hybrid DFT (HSE06) gives WIr2 (space group Cmcm, no. 63) a DOS near EF (about ±0.2 eV) of 0.419 states/eV per atom.
rVV10 predicts that ScAlCl6 (space group C2) (remark: without LO-TO splitting) has a top zone-centre optical mode of 377 cm-1.
SevenNet-l3i5 (machine-learned potential) gives TiOsAl2 (space group F-43m, no. 216) a V/N of 14.3 Å3/atom.
WC gives TiAl5 (space group C2/m) a DOS near EF (about ±0.2 eV) of 0.694 states/eV per atom.
BEEF-vdW predicts that double perovskite Sr2AlTaO6 (space group Fm-3m) (+2.4% uniaxial strain along [001], other dimensions held) has a calculated VBM–CBM gap of 3.56 eV.
PET-OMat-S (machine-learned potential) predicts that Ta3MoAu2 (space group Amm2, no. 38) has a Debye temperature from elastic wave velocities of 244.8 K.
DFT (r2SCAN) gives Ta3AsP2 (space group P-6m2) a ρλ product along [001] of 39.93 10⁻¹⁶ Ω m².
hybrid DFT (HSE06) predicts that lithium niobate-type zinc metagermanate (uniaxially strained by +2% along [11-20], zero transverse strain) has a calculated VBM–CBM gap of 3.43 eV.
DFT (r2SCAN) gives MgGaAlSe2Te2 (space group C2, no. 5) a V/N of 29.1 Å3/atom.
PBEsol+DMFT gives Sc2CoAg (space group P4/mmm, no. 123) (external pressure of 6 GPa) a calculated VBM–CBM gap of 0.00 eV.
In experiments on unstrained Mg2V2O7 (P-1), the static permittivity is 10.5 (polycrystal, microwave dielectric measurement). DFT-PBEsol gives magnesium pyrovanadate (Mg2V2O7) (space group C2/m, no. 12) (under biaxial strain of -1.5% in the (100) plane, other dimensions fixed) an εs of 50.4.
PET-OMat-S (machine-learned potential) predicts that InPbSb2 (space group R-3m, no. 166) has a lowest zone-center optical phonon frequency (negative if imaginary) of 61.27 cm-1.
hybrid DFT (HSE06) gives Cs2CaCd2Se4 (space group C2/m, no. 12) a calculated direct gap Eg,dir of 2.506 eV.
hybrid DFT (HSE06) predicts that AgTlSnClF5 (space group P1) has a calculated VBM–CBM gap of 4.58 eV.
hybrid DFT (HSE06) gives Ca2Al2Se5 (space group Ima2, no. 46) a calculated direct gap Eg,dir of 1.512 eV and a hole conductivity effective mass (directional harmonic mean) of 0.514 m0.
hybrid DFT (HSE06) gives Ti2Ge5C7 (space group R3m, no. 160) (under biaxial strain of +2.4% in the (0001) plane, other dimensions fixed) a calculated VBM–CBM gap of 1.60 eV.
DFT-PBEsol gives TiInSeS (space group R3m, no. 160) a density of 5.536 g/cm³, a ⟨dNN⟩ of 2.628 Å, a lattice parameter a of 3.421 Å, a unit-cell edge length c of 24.30 Å and a ⟨d⟩ from the Ti site to its 6 NNs of 2.484 Å.
DFT-PBEsol predicts that TiSi3C4 (space group Pmm2, no. 25) has an εs of 15.0.
PET-OMat-S (machine-learned potential) predicts that YIn4As5 (space group I-4m2) (remark: without LO-TO splitting) has a top zone-centre optical mode of 226 cm-1.
hybrid DFT (HSE06) predicts that ScRhIn5 (space group P4/mmm, no. 123) has a calculated VBM–CBM gap of 0.00 eV.
vdW-DF-cx gives Ca4O3S (space group I-42m) (at 12 GPa) a V/N of 15.3 Å3/atom.
Measurements on unstrained GaN (P63mc) find a volume of 11.52 Å³/atom (diffraction). SOGGA11 gives wurtzite GaN (space group P63mc) (+1.2% uniaxial strain along [1-100]) a V/N of 11.5 Å3/atom.
DFT (r2SCAN) gives Be3ZnSeTe3 (space group R3m, no. 160) a lowest zone-center optical phonon frequency (negative if imaginary) of 45.06 cm-1.
AM05 predicts that Hf2MoSiC4 (space group P3m1, no. 156) (uniaxial strain ∥ [1-100]: +2.25%) has a V/N of 13.6 Å3/atom.